Q: What does r²SCAN give for KAg2PS4 (space group I-42m)?
A: The bulk modulus is 42 GPa.

Task: estimate the r²SCANh result for AgBe7Sn8As16 (space group No. 82).
Answer: formation energy -0.2 eV/atom

Task: estimate the r²SCAN+rVV10 result for LiHf4Se8 (space group No. 166).
Answer: formation energy -1.5 eV/atom

Q: What does the study of a defect (r²SCAN, against HSE06's band edges) give for N_O in magnesium metasilicate orthopyroxene?
A: The defect's formation energy in mid-gap, under the growth that favours it is 1.70 eV.

Task: estimate the HSE result for Cd4ZnTe5 (space group No. 160).
Answer: calculated least direct gap 1.53 eV and calculated band gap with spin-orbit coupling 1.22 eV
When Cd0.8Zn0.2Te (alloy, F-43m) is measured, the optical gap is 1.57 eV (300 K, transmission cut-on energy, optical transmission). When Cd4ZnTe5 (alloy, F-43m) is measured, the band gap is 1.57 eV (300 K, optical transmission cut-on).

Q: What does r²SCAN give for the (100) surface of Sc5O2 (space group C2/c)?
A: The work function is 2.9 eV.

Q: What does HSE give for BaMg3O4 (space group No. 221)?
A: The calculated band gap is 1.6 eV.

Q: What does r²SCAN give for the (001) facet of Nb2Au3 (space group No. 139)?
A: The adsorption energy of H by r2SCAN is 0.03 eV, the adsorption energy of Cl by r2SCAN is -1.03 eV and the adsorption energy of H less that of Cl by r2SCAN is 1.07 eV.